First-principles data

| formula | space group | case | expt. | functional | r2SCAN+U band gap (own U, no V) [eV] |
|---|---|---|---|---|---|
| RbFeO2 | I-42d | element: Fe | - | r2SCAN+U (U by linear response) | 4.18 |
| CsMnI3 | P63/mmc | - | - | r2SCAN+U (U by linear response) | 3.65 |
| MgCoF$_{6}$ | R$\bar{3}$ | element: Co | - | r2SCAN+U (U by linear response) | 2.63 |
| manganese silicon nitride | P4$_{1}$2$_{1}$2 | element: Mn | MnSiN2 (Pna21): band gap = 3.5 eV (powder, diffuse reflectance) | r2SCAN+U (U by linear response) | 3.32 |